Simulation summary

At the HISS level, MgZr2Au3 (#123) shows a volume of 19 Å³/atom. At the rVV10 level, TaSn3S4Se4 (#156) shows a volume of 25 Å³/atom. According to optB88-vdW, Zn4Hg3S6Se (#160) (1 GPa) has a volume of 23 Å³/atom. At the PET-OMat-S (machine-learned potential) level, BaSbAsBi (#8) shows a volume of 35 Å³/atom. According to r2SCAN meta-GGA, Nb2Pt3 (#71) has a volume of 16 Å³/atom. According to r2SCAN meta-GGA, rhombohedral divanadium trioxide (-1% isotropic strain within the (11-20) plane) (remark: doubtful) has a volume of 10 Å³/atom. Measurements on unstrained V2O3 (R-3c) find a volume of 9.91 Å³/atom (diffraction). At the r2SCAN+rVV10 level, Zn2Al (#65) shows a volume of 15 Å³/atom. According to DFT-LDA, MgCd3Te4 (#25) has a volume of 33 Å³/atom.